| compound | space group | case | experimental value | method | remark | result |
|---|---|---|---|---|---|---|
| TiWO5 | C2/c | - | - | r²SCAN | - | average electron effective mass 0.68 m0 |
| PuNi3 | Pm-3m | - | PuNi3 (R-3m): volume = 14.64 Å³/atom (diffraction) | r2SCAN-L | - | cell volume per atom 14.3 Å3/atom |
| Hg6TeS3Se2 | - | sheet, biaxial in-plane strain ε = +1.6% | - | SCAN | - | harmonic mean of the directional hole effective masses 0.245 m0 |
| orthorhombic Rh3Ni5 | Cmmm | - | - | r²SCAN | - | DOS within ~0.2 eV of EF 1.071 states/eV per atom; spin polarization around the Fermi energy -61.15 %; largest local magnetic moment (spin contribution) 0.938 μ_B |
| Ti3Cu4SiGe | P-62m | - | - | r²SCAN | - | formation energy -0.41 eV per atom |
| orthorhombic Hf3Pt | Cmcm | - | - | optB86b-vdW | doubtful: it includes the strain energy of another functional's geometry | formation energy -0.55 eV per atom |
| trigonal HfCr3Al2C2 | P3m1 | - | - | HSE | - | frequency of the lowest Γ-point optical mode (negative values denote imaginary frequencies) 92.61 cm^-1 |
| trigonal Sn5S6Te4 | P3m1 | - | - | HSE06+D3(BJ) | - | calculated bandgap 0.00 eV |
| CO2 | Pnma | at 1 GPa | CO2 (Pa-3) at ambient pressure: volume = 14.82 Å³/atom (150 K, diffraction) | DFT-LDA | - | cell volume per atom 11.7 Å3/atom |
| Rb3AuGe4 | Pmmn | - | - | GGA-PBEsol | - | average electron effective mass 0.68 m0 |
| monoclinic ReSSe | Cm | - | - | BEEF-vdW | - | DOS within ~0.2 eV of EF 0.265 states/eV per atom |
| tetragonal Fe6Co2MnNi | P4mm | - | - | MACE-MPA-0 (machine-learned potential) | without LO-TO splitting | highest-frequency Γ mode without LO–TO splitting 250 cm^-1 |
| tetragonal Mg2Co2Sn | P4/mbm | - | - | HSE | doubtful: it relaxed to a cell whose proportions differ from the given one's by over 8% | formation energy 0.01 eV per atom |
| rhombohedral InAsS2 | R-3m | - | - | GGA-PBEsol | without LO-TO splitting | highest-frequency Γ mode without LO–TO splitting 323 cm^-1 |
| beta-GaS | - | - | smallest direct gap = 3.05 eV | HSE06+D3 | - | calculated lowest direct bandgap 2.805 eV; harmonic mean of the directional hole effective masses 0.537 m0 |
| ScSi | Pnma | - | - | GGA-PBEsol | - | DOS within ~0.2 eV of EF 0.497 states/eV per atom; G_VRH 79.04 GPa; Hill-averaged Young's modulus 190.8 GPa; ν_VRH 0.207; polycrystalline P-wave velocity 7.882 km s⁻¹; transverse sound velocity vt of the polycrystalline aggregate 4.790 km s⁻¹ |
| tetragonal Mn2Ir2Co2GaSi | P-4m2 | under biaxial strain of +1.5% in the (001) plane | - | GGA-PBEsol | - | DOS within ~0.2 eV of EF 0.376 states/eV per atom; spin polarization around the Fermi energy 94.16 %; largest local magnetic moment (spin contribution) 3.270 μ_B; strain energy per atom 3.966 meV/atom; mean biaxial stress (tension positive) 3.562 GPa |
| CsKInBi | R3m | at 1.5 GPa | - | BLYP | - | average electron effective mass 0.50 m0 |
| tetragonal Ca2Li4Zn3Ga | P-4m2 | fixed Ca2Au4Zn3Ga cell | - | GGA-PBEsol | doubtful | DOS within ~0.2 eV of EF 0.525 states/eV per atom |
| rhombohedral MgLuPd4In2 | R-3m | - | - | MACE-MPA-0 (machine-learned potential) | - | elastic modulus C44 21.09 GPa; ν_VRH 0.386; polycrystalline P-wave velocity 3.680 km s⁻¹; transverse sound velocity vt of the polycrystalline aggregate 1.585 km s⁻¹; θD^el 203.4 K |
| tetragonal SrSnHf2O6 | P4/mmm | - | - | r²SCAN | - | calculated lowest direct bandgap 3.465 eV |
| rhombohedral In2Al5P3Bi4 | R3m | - | - | PET-OMat-S (machine-learned potential) | - | bulk modulus K 46 GPa |
| monoclinic W2Nb2C3 | C2/m | - | - | r²SCAN | - | unit cell dimension a 10.15 Å; length of lattice vector b 3.095 Å; lattice constant c 5.388 Å; mass density 11.69 g/cm^3; average nearest-neighbor distance 2.146 Å; angle between the a and c axes of the conventional cell 98.49 degrees |
| tetragonal LaFeIrGa2 | I-4m2 | fixed LaFeIrSi2 cell | - | vdW-DF-cx | - | net magnetic moment μ 0.30 μB/atom |